DFT results

Calculations on AgCd2GaS4 (Pmn21) (-3.6% uniaxial strain along [001]) with r²SCAN yield a volume per atom of 23.2 Å3/atom. As measured, unstrained AgCd2GaS4 (Pmn21) has a volume of 23.30 Å³/atom (293 K, diffraction).

Calculations on monoclinic intermetallic Fe2Pt3Pd2 (#12) with GGA-PBEsol yield a volume per atom of 14.1 Å3/atom.

Calculations on tetragonal calcium copper iron germanide (CaCuFeGe2) (#119) with GGA-PBEsol (remark: not the ground state) yield a volume per atom of 16.8 Å3/atom.

With r²SCAN, we obtain for monoclinic Ag2Ga2STe3 (#6) (P1 order with 50% unlike pairs) a volume per atom of 28.7 Å3/atom.

Calculations on tetragonal intermetallic MgMnCoPt (#111) (+1% biaxial strain in the (100) plane) with MACE-MPA-0 (machine-learned potential) yield a volume per atom of 14.1 Å3/atom.

With BEEF-vdW, we obtain for orthorhombic LaPtGeSi (#63) a volume per atom of 20.8 Å3/atom.

With MACE-MPA-0 (machine-learned potential), we obtain for tetragonal intermetallic LaAgAuGa2 (#129) a volume per atom of 21.8 Å3/atom.

Calculations on kyanite (Al2SiO5) (+1.5% uniaxial strain along [010]) with GGA-PBEsol yield a volume per atom of 9.3 Å3/atom. In experiments on unstrained Al2SiO5 (P-1), the volume is 9.19 Å³/atom (diffraction).

With r²SCAN, we obtain for orthorhombic intermetallic CoRhPtNi (#47) a volume per atom of 13.0 Å3/atom.

With PET-OMat-S (machine-learned potential), we obtain for SrPdSn3 (I4mm) a volume per atom of 27.1 Å3/atom. As measured, it has a volume of 25.77 Å³/atom (diffraction).

With GGA-PBEsol, we obtain for cubic Na3SbSe4 (at 1.5 GPa) a volume per atom of 23.9 Å3/atom. Experimentally, Na3SbSe4 (I-43m) at ambient pressure has a volume of 26.38 Å³/atom (diffraction).

Calculations on monoclinic titanium tantalum selenide (TiTaSe4) (#12) with r²SCAN+rVV10 yield a volume per atom of 22.2 Å3/atom.